First-principles data

| compound | symmetry | system | measured | functional | remark | result |
|---|---|---|---|---|---|---|
| CuAl | P4/mmm | - | - | PBE | - | near-Fermi-level density of states (DOS, window half-width ≈ 0.2 eV) 0.314 states/eV per atom |
| ZnTe | F-43m | +2.4% biaxial strain in the (001) plane | unstrained ZnTe (F-43m): hole mass = 0.6 m_e (300 K) | WC | - | harmonic average of the effective mass of holes over crystal directions 0.143 m_e |
| SrPbTi₂O₆ | P4/mmm | pressurized to 3 GPa | - | PBE | - | volume per atom 12.1 A^3/atom |
| Pb2CGe | Pmn21 | - | - | PBEsol | - | volume per atom 24.3 A^3/atom |
| cubic SrTiO₃ | - | biaxial ε_∥ = +1%, (111) plane | unstrained SrTiO3 (Pm-3m): volume = 11.85 Å³/atom (diffraction) | PET-MAD-S 1.6 (machine-learned potential) | - | volume per atom 12.1 A^3/atom |
| ordered WSe₀.₅Te₁.₅ | P3m1 | - | - | PBE | doubtful: it includes the strain energy of another functional's geometry | ΔE_f -0.17 eV atom⁻¹ |
| Ge₃Br₂I₄ | P3̄m1 | biaxial ε_∥ = +1%, (0001) plane | - | rev-vdW-DF2 | - | length of lattice vector a 4.212 angstrom; c 20.01 angstrom; mass density 4.782 g/cm3; mean nearest-neighbor separation 2.966 angstrom; shortest Ge–neighbor distance in the first coordination shell 2.873 angstrom; longest Ge–X distance (X = first-shell neighbor) 3.014 angstrom |
| TiPd₂Cd | P4/mmm | - | - | PBEsol | - | lowest optical-branch frequency at the BZ center (negative for an imaginary mode) 99.11 cm-1 |
| ordered Mo₀.₇₅W₀.₂₅S₂ | Imm2 | biaxial ε_∥ = +1%, (010) plane | - | rev-vdW-DF2 | - | volume per atom 18.2 A^3/atom |
| TiMo | Cmmm | under uniaxial strain of -2.4% in the [010] direction | - | r2SCAN | - | near-Fermi-level density of states (DOS, window half-width ≈ 0.2 eV) 1.223 states/eV per atom; average band velocity magnitude at E_F 4.360 10⁵ m/s |
| zinc-blende CdS | - | pressurized to 4 GPa | CdS (F-43m) at ambient pressure: volume = 24.81 Å³/atom (diffraction) | Stillinger-Weber (force field) | - | volume per atom 23.4 A^3/atom |
| YSc₂GaN₄ | C2/m | under uniaxial strain of -3.6% in the [001] direction | - | PBEsol | - | longest N–X distance (X = first-shell neighbor) 2.686 angstrom; average transverse strain 1.284 % |
| CuGaO₂ | P3m1 | - | - | PBE | - | lowest optical-branch frequency at the BZ center (negative for an imaginary mode) 58.88 cm-1 |
| arsenopyrite-type RuSbS | - | - | - | PET-MAD-S 1.6 (machine-learned potential) | - | volume per atom 18.5 A^3/atom |
| monoclinic Ga₂O₃ | - | under uniaxial strain of +2% in the [010] direction | - | PBE | - | longest Ga–X distance (X = first-shell neighbor) 2.139 angstrom; average transverse strain -0.540 % |
| Zr₂SbAs₃S₁₂ | Pm | - | - | PBE | - | volume per atom 30.6 A^3/atom |